Calculated properties

formula & symmetry & case & functional & calculated bandgap [eV] & expt. \\
\hline
rock-salt CsF & Fm-3m & -2% biaxial strain in the (001) plane & HSE06@PBE & 7.45 & unstrained CsF (rocksalt, Fm-3m): band gap 9.9 eV \\
stishovite (SiO2) & - & +2% uniaxial strain along [110] & GW (G0W0 from PBE) & 8.02 & unstrained SiO2 (P42/mnm): optical gap 8.75 eV (single crystal, 290 K, optical absorption threshold) \\